First-principles data

Crystal  Space group  System  Functional  Remark  Result  measured
scandium(III) selenide (Sc₂Se₃)  P2₁/m  (010) surface, 3.8 Å film  HSE03  -  calculated bandgap energy 2.6 eV  bulk Sc2Se3 (Fddd): band gap = 2.13 eV
CrCo₅Al₄  P4/mmm  (110) surface, 8.0 Å film  PBEsol  -  surface energy γ 2.4 J/m^2  -
Pb₂CdSSe₂  Imm2  neutral antisite Se on the S sublattice, 30-atom cell, from the pure elements  PBEsol  -  energy of formation 0.1 eV  -
LaTi2Ga4  I4/mmm  (100) surface, 6.8 Å film  HISS  -  work function Φ 4.4 eV  -
MoNi₄  I4/m  (100) surface, 8.5 Å film  LDA  doubtful: it includes the strain energy of another functional's geometry  surface energy γ 3.4 J/m^2  -
MgTi4Rh5  P4/mmm  (110) surface, 8.8 Å film  optB88-vdW  -  near-Fermi-level density of states (DOS, window half-width ≈ 0.2 eV) 0.629 states/eV per atom  -
In₂Cu₂Sn  C2/c  -  r2SCAN  -  elastic Debye temperature θD 239.6 K  -
Ru  R-3m  -  PBEsol  -  calculated bandgap energy 0.0 eV  Ru (hexagonal, P63/mmc): band gap = 0 eV (a metal, no gap)
WMo₂S₄Te₂  Cm  atomically thin sheet, 2 layers  SOGGA  -  ionization potential (IP) 5.0 eV  -
Hf₂TaS₄Se₂  P3̄m1  Cl dopant on a S site (site 2 of 2), 1 in 16  r2SCAN  doubtful: it includes the strain energy of another functional's geometry  ΔE_sub 0.1 eV  -
Ba₂CaRuFe₂O₉  P3̄m1  -  OFR2  doubtful: it includes the strain energy of another functional's geometry  mixing energy relative to Ba₃RuFe₂O₉ and Ca₃RuFe₂O₉ in the P3̄m1 structure 9.397 meV per atom  -
Sc2VNi9  P4/mmm  Cr substituting for V, 1 in 4  r2SCAN  -  ΔE_sub 1.5 eV  -
Hf2CuGe  P21/m  (010) surface, 7.5 Å film  HSE06  -  work function Φ 3.6 eV  -
L12 titanium trialuminide  Pm3̄m  Zr dopant on a Ti site, 1 in 8  r2SCAN  -  a 3.973 Å; avg. dopant–NN distance (12 neighbors) 2.850 Å; relative change in volume per atom 1.314 %  -
YIrGe  Pnma  -  r2SCAN  -  a 6.874 Å; unit cell dimension b 4.288 Å; c lattice constant 7.600 Å  a = 6.843, b = 4.271, c = 7.619 Å (on the paper's own axes)
Cu₃Au₅In  Imm2  -  HSE06  -  near-Fermi-level density of states (DOS, window half-width ≈ 0.4 eV) 0.256 states/eV per atom; mixing energy relative to Cu₈In and Au₈In in the I4/mmm structure -42.60 meV per atom  -
vacancy-ordered double perovskite rubidium hexabromopalladate  -  (110) surface, 10.9 Å film  HISS  -  ionization potential (IP) 7.6 eV  -
Sc₂GaSn₃  I4₁/amd  (001) surface, 15.1 Å film  r2SCAN+D3(BJ)  -  surface energy γ 1.1 J/m^2  -
La₂Cu₄ZnSi₃  C222  Pb dopant on a Si site (4-fold site), 1 in 9  HSE06  -  near-Fermi-level density of states (DOS, window half-width ≈ 0.4 eV) 0.334 states/eV per atom  -
Na₄H₈InBO₈Cl₂  P4̄m2  -  r2SCAN  -  E_form -1.6 eV atom⁻¹  -
CuC₄N₂H₄Cl₂  -  neutral vacancy on the Cl sublattice in a sheet, 26-atom cell, from the pure elements  r2SCAN  -  energy of formation 1.5 eV  -
CoPt₈  I4/mmm  (110) surface, 5.8 Å film  HSE06  -  total magnetic moment per atom 0.3 μ_B/atom  -
LiCaAs  -  (001) surface slab, about 8 Å thick, with Ba for the outermost Ca  PBEsol  doubtful  z_max − z_min of the atomic positions 7.592 Å  -
La3BiSe2  P-3m1  (10-10) surface, 11.4 Å film  r2SCAN  -  near-Fermi-level density of states (DOS, window half-width ≈ 0.2 eV) 0.589 states/eV per atom  -
MgFe4Rh5  P4/mmm  (110) surface, 6.3 Å film  PBEsol  -  surface energy γ 2.2 J/m^2  -
Co₃Sn₂  C2/m  -  r2SCAN  -  largest local magnetic moment (spin contribution) 1.617 Bohr magnetons  -
Fr₂NiCl₆  Fm3̄m  (110) surface, 14.5 Å film  HSE06  -  calculated smallest valence-to-conduction band gap at the same k-point 2.002 eV  -
B-type scandium oxide  C2/m  Cr dopant on a Sc site (site 3 of 3), 1 in 12  r2SCAN  -  net spin magnetisation per cell 3 Bohr magnetons; largest local magnetic moment (spin contribution) 2.548 Bohr magnetons  -
Pt₂Pd₄In  C2/m  -  PET-MAD-S 1.6 (machine-learned potential)  -  GH 48.42 GPa; Young's modulus (Voigt–Reuss–Hill average) 133.0 GPa; Poisson's ratio from the Hill-averaged bulk and shear moduli 0.373; polycrystalline P-wave velocity 4.111 km/s; S-wave velocity of the polycrystalline material 1.850 km/s; elastic Debye temperature θD 248.6 K  -
trititanium aluminide (Ti₃Al)  P6₃/mmc  -  AM05  -  calculated energy gap between occupied and unoccupied states 0.000 eV  -
MoSi₃C₄  P1  neutral vacancy on the C sublattice (site 1 of 4), 32-atom cell, from the pure elements  PBEsol  -  energy of formation 2.9 eV  -
GeSi13C2  Cm  neutral Si vacancy (site 8 of 10), 32-atom cell  SG4  -  near-Fermi-level density of states (DOS, window half-width ≈ 0.4 eV) 0.182 states/eV per atom  -